Calculated properties

Crystal, Symmetry, Case, lab value, Theory, Remark, Result
Mg2CdZn3O6, P3m1, "+3% biaxial strain in the (0001) plane, other dimensions held", -, MACE-MPA-0 (machine-learned potential), -, E_strain 16.76 meV per atom; mean in-plane stress (negative in compression) 6.420 GPa
K₂ClBr, R-3m, +3% uniaxial strain along [11-20], -, GGA-PBE, -, c-axis lattice parameter 22.37 angstrom; crystal density 2.294 g/cc; mean nearest-neighbour distance 3.223 angstrom; minimum first-shell distance around Br 3.306 angstrom; maximum first-shell bond length around bromine 3.332 angstrom; average lateral strain -0.899 %
ferberite (FeWO₄), -, +2.25% shear strain between [100] and [010], "FeWO4 (P2/c): ordered moment = 4.75 μB (for Fe, at 30 K, by neutron diffraction, on a powder)", GGA-PBE, -, electronic DOS in a window of about ±0.4 eV centered on the Fermi energy 0.450 states/eV per atom; DOS spin polarization near E_F -99.80 %; maximum atom-resolved spin moment 3.554 μB
Sn₃Se₂Te, P-3m1, +0.75% biaxial strain in the (0001) plane, -, GGA-PBEsol, -, softest optical mode frequency at q = 0 (negative if unstable) 24.72 1/cm
D019 V₃Sn, P6₃/mmc, at 2 GPa, -, LDA, -, electronic DOS in a window of about ±0.2 eV centered on the Fermi energy 1.317 states/eV per atom
zinc-blende SiGe, -, -, -, PW91, doubtful: it includes the strain energy of another functional's geometry, energy relative to the Pmma phase 21.28 meV per atom
Ge₃Si₃N₈, P-6, -, -, r²SCAN, -, unit-cell edge length a 7.824 angstrom; c-axis lattice parameter 2.991 angstrom; crystal density 4.338 g/cc; mean nearest-neighbour distance 1.761 angstrom
CoFe, Cm, "+2.4% uniaxial strain along [100], other dimensions held", -, GGA-PBEsol, -, mean nearest-neighbour distance 2.418 angstrom; minimum first-shell distance around Fe 2.412 angstrom; maximum first-shell bond length around iron 2.464 angstrom
CaRh₂O₄, Fd-3m, -, -, GGA-PBE, -, calculated E_g 1.2 eV
NiAs-type IrSn, P63/mmc, -, -, GGA-PBEsol, -, electronic DOS in a window of about ±0.2 eV centered on the Fermi energy 0.409 states/eV per atom; average v_F 7.494 10⁵ m/s
Na₅AgMn₃O₆, C2/c, -, -, PBE+U, -, volume per atom 14 Å3/atom
Y₂TaNbO₈, P2, -, -, GGA-PBEsol, -, hole effective mass (harmonic mean over directions) 1.772 mₑ